Calculated properties

Rb3CsH4Po4 in Imm2, no. 44 | WC (remark: doubtful: it includes the strain energy of another functional's geometry) | formation energy referenced to the Amm2 phases of RbHPo and CsHPo: 2.011 meV atom⁻¹
CaSr2Te3 in P-3m1, no. 164 | PBEsol | formation energy per atom: -1.70 eV per atom
CdZn5Se6 in P-4m2 | AM05 | mean atomic volume: 24.2 Å^3/atom
Mg2SrN2 in P-3m1, no. 164, +0.75% uniaxial strain along [1-100] | OFR2 | ΔE vs. the undeformed cell: 0.340 meV atom⁻¹ | stress along the uniaxial loading direction (positive for tension): 1.242 GPa
AlGa2NAs2 in Cm, no. 8 | HSEsol | mean density of states in a window of roughly ±0.4 eV centred on EF: 0.054 states/eV per atom
Zn2Rb2OSeS in Cm, no. 8 | HISS | theoretical electronic band gap: 3.73 eV
TiMgO3 in C2/m, no. 12 | PET-OMAD-S (machine-learned potential) | isotropic shear modulus μ (Hill approximation): 60.31 GPa | E_Hill: 154.9 GPa | polycrystalline Poisson's ratio ν (Hill average): 0.284 | vL (polycrystal): 7.568 km s⁻¹ | S-wave velocity of the polycrystalline material: 4.156 km s⁻¹ | Debye temperature from elastic constants: 612.3 K; vs measured: TiMgO3 (R-3): Debye temperature 687 K (from elastic constants, from the density and sound velocities measured by Liebermann); TiMgO3 (ilmenite structure, R-3): longitudinal speed of sound 8.38 km/s (polycrystal), transverse speed of sound 4.49 km/s (polycrystal)
Cr3N2 in R-3m, no. 166, -1.6% uniaxial strain along [1-100] | r2SCAN | mean density of states in a window of roughly ±0.2 eV centred on EF: 0.687 states/eV per atom | ΔE vs. the undeformed cell: 3.508 meV atom⁻¹ | stress along the uniaxial loading direction (positive for tension): -8.374 GPa
TaBTe in R-3m, no. 166 | HSE06+D3(BJ) | bulk modulus B0: 114 GPa
B5P2AsSb2 in C2, no. 5 | r2SCAN | average distance between Sb and its 4 nearest neighbours: 2.245 Å
ZnHgCd2TeSe2S in Pm, no. 6 | r2SCAN | mean atomic volume: 27.8 Å^3/atom
PbAgLiF6 in P312, no. 149 | PBEsol | isotropic shear modulus μ (Hill approximation): 5.07 GPa | E_Hill: 14.48 GPa | C11: 49.97 GPa | C12: 33.72 GPa | C13: 22.66 GPa
SnZnCu2S4 in P-42m, no. 111, -1.2% biaxial strain in the (001) plane | rVV10 | theoretical electronic band gap: 0.00 eV
Sn2S in P63/mmc, no. 194 | HSE06 (remark: without LO-TO splitting) | maximum zone-center phonon frequency (no LO-TO splitting): 150 cm^-1
CuAuK2S2 in C2/m, no. 12 | r2SCAN | lowest optical phonon frequency at Γ (imaginary shown as negative): 40.02 cm^-1 | one-third of the trace of the high-frequency dielectric tensor: 4.536 | long-wavelength index of refraction (isotropic average): 2.130
Sr3BaO4 in Pm-3m, no. 221, +2% biaxial strain in the (001) plane, other dimensions held | HSE06 (remark: without LO-TO splitting) | maximum zone-center phonon frequency (no LO-TO splitting): 303 cm^-1